Simulation summary

Calculations on the (100) face of monoclinic LaBS3 [#11] (5.0-Å-thick slab) with HISS yield a calculated energy gap of 3.22 eV. In the lab, bulk LaBS3 (Pna21) shows a band gap of 2.9 eV (powder, diffuse reflectance).

Calculations on Tl_In (next to 10 In and 2 Y) in cubic YIn7 [#225] (1 out of 28) with LDA (remark: doubtful: it includes the strain energy of another functional's geometry) yield a substitution energy of 0.15 eV.

Calculations on the (100) face of monoclinic Co2Pt [#12] (7.7-Å-thick slab) with r2SCAN yield a surface energy σ of 2.21 J/m2.

With HISS, we obtain for a (0001) slab of Ru2Co5 (film thickness ~14 Å, {111}-oriented with respect to the parent cubic axes) (remark: doubtful) a work function Φ of 5.82 eV.